Computed values

1. ordered Cs0.5K0.5Ca3GeAs (P2/m, No. 10): r2SCAN net moment 0.0 μB per atom
2. BAs (P-6m2, No. 187): HSE06 calculated band gap 1.1 eV [experiment: BAs (zincblende, F-43m): band gap 1.83 eV (single crystal, UV-Vis transmission)]
3. Ca12HgO13 (I4/m, No. 87): r2SCAN calculated band gap with spin-orbit coupling 2.08 eV
4. HgF2·H2O (P-1): HSE06 calculated band gap 3.6 eV
5. RbMgSb (P4/nmm, No. 129), gap: HSE06, wavelength: 589, thickness: 500: r2SCAN calculated Kane energy of the transition across the least direct gap 0.00 eV
6. CoPtN(201) surface (P4/mmm, No. 123): r2SCAN surface energy 1.1 J/m²
7. La4TiO4Se4 (C2/m, No. 12), H_{i}: the study of a defect (r2SCAN, against HSE06's band edges) defect's formation energy in mid-gap, under the growth that favours it 0.72 eV
8. L21 Ni2TiGa(110) surface, slab: large: r2SCAN adsorption energy of O by r2SCAN -1.98 eV
9. ordered Hg0.25Zn0.75S(110) surface (P-43m, No. 215): r2SCAN+rVV10 adsorption energy of whole H2O in the try's functional -1.07 eV
10. Mg7Zn8AlOF31 (Cm, No. 8): r2SCAN+rVV10 depth of the self-trapped hole's level 3.20 eV, hole self-trapping energy 1.56 eV
11. Sr7AuSc16Se32 (C2/m, No. 12): HSEsol net moment 0.0 μB per atom
12. Ta4GaC2 (Cmcm, No. 63): r2SCAN shear modulus 113 GPa, Young's modulus 294 GPa
13. ZnH2 (I-42d, No. 122): r2SCAN volume 12 Å³ per atom
14. T2-MgAl2C2: HSE06+D3 calculated least direct gap 3.90 eV, density 3.11 g/cm³, energy above competing phases -59 meV/atom
15. MgRuSn (Cmcm, No. 63): r2SCAN density 7.70 g/cm³, cohesive energy 3.92 eV/atom, states at Fermi level 0.422 per eV per atom
16. PbO(101) surface (I4_1/a, No. 88): r2SCAN adsorption energy of H2O by r2SCAN -0.70 eV
17. BiGaF8 (C2/m, No. 12): r2SCAN+rVV10, averaged at 300 K mean hole mass 26.41 mₑ
18. CeCu4Cd (F-43m, No. 216): r2SCAN net moment 0.0 μB per atom
19. Li4MgPd4Cu (Cmmm, No. 65): PBEsol shear modulus 31 GPa, Young's modulus 79 GPa
20. Cu3Be2B3Te8 (P-4, No. 81): r2SCAN electronic permittivity by r2SCAN 9.93
21. TiWC2(10-10) surface (P6_3/mmc, No. 194): RPBE adsorption energy of H by RPBE -0.68 eV
22. VMo9As8(110) surface (P4/m, No. 83): PBEsol surface energy 1.2 J/m²
23. LaNb3O9 (Pmma, No. 51): PBEsol volume 14 Å³ per atom
24. AlSi3N (Cc, No. 9): r2SCAN volume 16 Å³ per atom
25. Ba4Te3 (R-3m, No. 166): r2SCAN+rVV10 volume 48 Å³ per atom
26. Li4CdGe2Te3S4 (C2, No. 5): r2SCAN+rVV10 volume 24 Å³ per atom
27. ScNi4Si (P63/mmc), (10-13) surface, no spin: r2SCAN surface energy 2.0 J/m²
28. Hf3Te2 (I4/mmm, No. 139): r2SCAN+rVV10 volume 25 Å³ per atom
29. InIr(BO3)2 (R-3): r2SCAN energy of formation -1.9 eV per atom
30. Sr23HgZr4O32 (Amm2, No. 38): PBE0 (remark: without LO-TO splitting) top optical phonon 624 cm⁻¹
31. HfTi2O6 (P-31m): r2SCAN volume 11 Å³ per atom
32. NbCoP(013) surface (Pnma, No. 62): r2SCAN work function 4.2 eV